Calculated properties

According to DFT (LDA), Fe₃GaPb₂ (P6/mmm) has a computed energy gap of 0.00 eV.
According to HSE12, Li₃Ta₂BiO₉ (P3̄m1) has a computed energy gap of 4.00 eV.
According to HSEsol, scandium vanadate (P2/c) has a computed energy gap of 3.27 eV. As measured, ScVO4 (I41/amd) has an optical gap of 3.49 eV (77 K, lowest band of the luminescence excitation spectrum).
At the HISS level, ordered Mg₁.₅Zn₀.₅Si (Pn3̄m) shows a computed energy gap of 0.00 eV.
According to DFT (LDA), lanthanum niobate (P2/c) has a computed energy gap of 3.36 eV. As measured, LaNbO4 (monoclinic fergusonite, C2/c) has a band gap of 4.35 eV (powder, UV-vis diffuse reflectance).
At the HISS level, In₃Al₂Sb₃As₂ (R3m) (pressurized to 1.5 GPa) (remark: doubtful) shows a computed energy gap of 0.48 eV.
According to OFR2, Nb₄TaTi₃Si₄ (C2/m) has a computed energy gap of 0.00 eV.
According to DFT-HSE06, YGaAl₂N₄ (Pmm2) (fixed ScGaAl₂N₄ cell) has a computed energy gap of 2.86 eV.
At the DFT-HSE06 level, MgV₄InN₂ (P6̄m2) shows a computed energy gap of 0.00 eV.
According to DFT-HSE06, Ag₂InGaO₄ (R3̄m) (2/2 superlattice) has a computed energy gap of 1.70 eV.
At the DFT-PBEsol level, ZnSiN2 (R-3m) (at 6 GPa) shows a computed energy gap of 2.35 eV.
At the DFT-HSE06 level, Ca₂ZnNi₂ (Immm) (-0.8% (100) biaxial strain) shows a computed energy gap of 0.00 eV.